Compound; Space group; measured; Theory; Result
antiferroelectric orthorhombic lead hafnate; -; static permittivity 90 (powder); revPBE; static permittivity 126.0
lacunar spinel GaV4Se8; F-43m; -; r2SCAN; spin moment of V 1.28 μB
orthorhombic cesium lead tribromide; -; -; r2SCAN0; calculated least direct gap 3.58 eV
rock-salt TiN; Fm-3m; longitudinal speed of sound 9.4 km/s (Brillouin scattering), transverse speed of sound 5.72 km/s (Brillouin scattering), Debye temperature 636 K (B1, calorimetric, computed per mole of metal atoms only, low-temperature specific heat); revPBE+D3; "longitudinal speed of sound 10.2 km/s; transverse speed of sound 6.11 km/s; Debye temperature 956 K"